Calculated properties

Compound & Symmetry & Case & Functional & Remark & Result & experiment \\
\hline
lutetium cobalt oxide perovskite & Pnma & - & PBE+U & - & formation energy -2.7 eV/atom & - \\
ordered In0.5Ga0.5N & P-4m2 & uniaxial strain ε = +1% along [100] & DFT-PBEsol & - & volume 13 Å³/atom & - \\
Nb2MoO6 & P42/mnm & - & PET-OMat-S (machine-learned potential) & doubtful: it relaxed to a cell whose proportions differ from the given one's by over 8% & lowest optical phonon at the zone centre (negative if imaginary) 68.30 cm⁻¹ & - \\
cubic LaAlO3 & Pm-3m & - & PBE0@PBE & - & computed smallest direct gap 6.007 eV & LaAlO3 (R-3c): band gap 5.6 eV (single crystal, optical measurement) \\
F2Ge2O & C2/m & - & DFT (r2SCAN) & - & hole mass (harmonic mean over directions) 0.877 m_e & - \\
delafossite CuInO2 & R-3m & - & PBEsol+D3(BJ) & doubtful: it includes the strain energy of another functional's geometry & formation energy -1.1 eV/atom & - \\
Ba3MnO9Ru2 & P6_3/mmc & - & PBE+U & - & largest spin moment on one atom 4.480 μB & - \\
AlGa2N3 & P6_3mc & [0001]–[11-20] shear strain: +3.38% & GW (G₀W₀@PBE) & - & computed smallest direct gap 3.765 eV & AlGa2N3 (alloy, P63mc): band gap 4.09 eV (film, photoluminescence peak) \\
ordered Mo0.375W0.625N & C2/m & uniaxial [001] strain of +2.4%, laterally clamped & TPSS & - & density of states within about 0.4 eV of the Fermi level 0.466 states/eV per atom; energy relative to the unstrained cell 14.34 meV/atom; uniaxial stress, positive in tension 19.06 GPa & - \\
NbO5Ta & C2/m & uniaxial strain ε = -2.4% along [010] & AM05 & - & computed smallest direct gap 2.216 eV & - \\
cadmium monoxide & P4_2/mnm & - & PET-OMat-S (machine-learned potential) & without LO-TO splitting & highest zone-center phonon 468 cm-1 & CdO (rocksalt, Fm-3m): highest zone-centre phonon 262 cm⁻¹ (infrared measurements) \\
boron antimonide & P6_3/mmc & at 3 GPa & rev-vdW-DF2 & - & volume 21 Å³/atom & - \\
GeIn2O7Si & Cm & biaxial ε∥ = +1%, (010) plane & DFT (r2SCAN) & doubtful & hole mass (harmonic mean over directions) 2.184 m_e & - \\
Ca3CdCu2O6 & P2/m & - & SevenNet-0 (machine-learned potential) & - & lowest optical phonon at the zone centre (negative if imaginary) -102.3 cm⁻¹ & - \\
ordered Ga0.5Al0.5P & Cm & biaxially strained by +1.6% in the (001) plane, cell otherwise fixed & GFN1-xTB (tight binding) & - & energy relative to the unstrained cell 5.513 meV/atom; mean in-plane stress, positive in tension 2.431 GPa & - \\
B2HgO6Pb2 & R-3m & - & mBJ & - & electron effective mass 0.57 m_e & - \\
C8Hf5Nb3 & P4mm & - & DFT-PBEsol & - & density of states within about 0.4 eV of the Fermi level 0.256 states/eV per atom; energy relative to the P4/mmm order with 17% unlike pairs -3.403 meV/atom & - \\
InGaO3 & Cm & -1% uniaxial strain along [010] & DFT-PBE & - & hole mass (harmonic mean over directions) 1.942 m_e & - \\
Al11Ni2TaTi2 & P4mm & biaxial ε∥ = +2%, (100) plane & PET-OMat-S (machine-learned potential) & - & volume 15 Å³/atom & - \\
C3Ta2V & Immm & - & PET-OMAD-S (machine-learned potential) & - & shear modulus (Hill average) 162.8 GPa; Young's modulus (Hill average) 412.6 GPa; Poisson's ratio (Hill average) 0.267; longitudinal speed of sound in a polycrystal 6.517 km/s; transverse speed of sound in a polycrystal 3.675 km/s; elastic Debye temperature 559.4 K & - \\
As2SbScSe2Te4 & - & two-dimensional structure & DFT-PBE & doubtful & ionization potential 5.5 eV & - \\
Ga4N3P & P-43m & at 5 GPa & r2SCANh & - & computed smallest direct gap 0.671 eV & - \\
Ag4La3Sc & Im-3m & - & optB88-vdW & - & density of states at the Fermi level 0.908 states/eV per atom & - \\
Cd2IP & P3m1 & - & PET-OMAD-S (machine-learned potential) & - & volume 31 Å³/atom & - \\
cubic perovskite rubidium trifluorozincate & - & biaxially strained by +2% in the (110) plane, cell otherwise fixed & PBE+D3 & - & energy relative to the unstrained cell 5.465 meV/atom; mean in-plane stress, positive in tension 2.835 GPa & - \\
Bi4BrO4P & C2/m & - & DFT-PBE & - & mean distance from the Br site to its 4 nearest neighbours 3.319 Å & - \\
ReSe4V & P-6m2 & - & vdW-DF2 & - & magnetic moment 0.2 μB/atom & - \\
ordered PbSe0.875Te0.125 & C2/m & - & DFT (r2SCAN) & - & lattice constant a 15.24 Å; lattice constant b 8.798 Å; lattice constant c 7.626 Å; density 8.052 g/cm³; mean distance to the nearest neighbour 3.093 Å; β of the conventional cell 109.4 ° & - \\
Hf4S5TeSe2 & Cm & - & DFT-PBEsol & - & density 6.784 g/cm³; mean distance to the nearest neighbour 2.581 Å; lattice constant a 12.56 Å; lattice constant b 7.496 Å; lattice constant c 7.294 Å; β of the conventional cell 124.3 ° & - \\
α-trisilicon tetranitride & - & - & DFT-PBE & - & hole mass (harmonic mean over directions) 1.377 m_e & - \\
mercury monoxide & P6_3mc & - & PW91 & - & shear modulus (Hill average) 7.97 GPa; Young's modulus (Hill average) 23.10 GPa; energy relative to the zinc blende structure -8.54 meV/atom; Poisson's ratio (Hill average) 0.449; longitudinal speed of sound in a polycrystal 2.961 km/s; transverse speed of sound in a polycrystal 0.905 km/s & - \\
ordered PtGe0.5Si0.5 & P2_1/c & - & MACE-MPA-0 (machine-learned potential) & - & volume 16 Å³/atom & - \\